Task: estimate the DFT (PBE) result for MgTiO3 (R3m, No. 160) (remark: without LO-TO splitting).
Answer: top optical phonon 708 cm-1
In experiments on MgTiO3 (R-3), the highest zone-centre phonon is 714 cm⁻¹ (powder, 293 K, Raman spectroscopy).

Task: estimate the DFT (PBEsol) result for a sheet of TiS2 (remark: without LO-TO splitting).
Answer: top optical phonon 386 cm-1